Simulation summary

- ordered TaW0.5Mo0.5Se4 (space group P3m1, #156), (0001) biaxial strain, ε = -3%: LDA calculated VBM–CBM gap 0.0 eV
- SrTiO3 (strontium titanium oxide) (space group R3m, #160), (11-20) biaxial strain, ε = +1.5%: GW (G0W0@PBE) (remark: doubtful: the cells may differ in a second way, such as a distortion that only some of them made, so their differences needn't come from the stated change) calculated VBM–CBM gap 3.8 eV; vs expt.: unstrained SrTiO3 (Pm-3m): band gap = 3.2 eV (powder, photoelectrochemical photocurrent spectrum)
- Cu4NBr (space group P-43m, #215): PBE0 calculated VBM–CBM gap 2.7 eV
- ordered Cs0.5Na0.5GeBr3 (space group Pm, #6): PBE0@PBE calculated VBM–CBM gap 4.6 eV
- Y3Ni13B2 (yttrium nickel boride) (space group P6/mmm, #191), 3 GPa: PBEsol calculated VBM–CBM gap 0.0 eV
- ordered Hf1.5Zr1.5N2O3 (space group Cm, #8), +0.75% [001]/[100] shear strain: PBEsol calculated VBM–CBM gap 2.7 eV
- CsCl-type YIr: LDA calculated VBM–CBM gap 0.0 eV
- intermetallic Ta3W2Pt5 (space group P4/mmm, #123), (001) biaxial strain, ε = -1.5%: PBEsol calculated VBM–CBM gap 0.0 eV
- SnGeO2S2 (space group Cmmm), at 4 GPa: revPBE+D3(BJ) calculated VBM–CBM gap 0.0 eV
- Li2TiWO6 (lithium titanium tungsten oxide) (space group R3, #146), uniaxial [0001] strain of +2.4%, laterally clamped: HSE06 calculated VBM–CBM gap 4.3 eV
- Ta2Mo3CN4 (space group P3m1, #156), fixed Ta2V3CN4 cell: PBE calculated VBM–CBM gap 0.0 eV
- SnCdO2 (space group P21/m), on the lattice of SnZnO2: PBEsol0 calculated VBM–CBM gap 1.2 eV
- CdZnC4N4S4 (space group I-4), +2.4% biaxial strain in the (001) plane: PBEsol calculated VBM–CBM gap 3.5 eV
- ordered GeS0.25Se0.25Te0.5 (space group Pm, #6): B3LYP calculated VBM–CBM gap 1.2 eV
- ilmenite-type MnSnO3 (space group R-3, #148), 3 GPa: PBEsol calculated VBM–CBM gap 0.0 eV
- SnPb2S3 (tin lead sulfide) (space group Immm, #71), (001) biaxial strain, ε = +4.5%: WC calculated VBM–CBM gap 0.0 eV